## Cs2Cu2HfTe4 in C222
rSCAN results
remark: doubtful: it includes the strain energy of another functional's geometry
formation energy: -0.81 eV/atom

## Zr4MoGa3 in I4/mcm, 16 GPa
r2SCAN results
density of states within about 0.4 eV of the Fermi level: 0.795 states/eV per atom

## D019 MoCo3
r2SCAN results
density of states within about 0.2 eV of the Fermi level: 0.672 states/eV per atom
spin polarisation near the Fermi level: 18.83 %
largest spin moment on one atom: 0.830 μB

## Pb3SiO in Pm-3m
HSE06 results
density of states within about 0.2 eV of the Fermi level: 0.148 states/eV per atom

## TeP2O6F2 in P-3, +2% (0001) biaxial strain
r2SCAN+D3(BJ) results
energy relative to the unstrained cell: 1.125 meV/atom
mean in-plane stress, positive in tension: 0.894 GPa

## CrGe2 in P6222
PBEsol results
remark: doubtful: the gap is so narrow that the bands may be inverted
hole mass (harmonic mean over directions): 1.127 m_e

## AlB2-type yttrium disilicide
HSE06 results
volume: 18.8 Å³/atom
measured: volume 17.71 Å³/atom (diffraction)

## TaMoRh8 in Cmmm, +2% biaxial strain in the (001) plane
HSE06 results
calculated band gap: 0.00 eV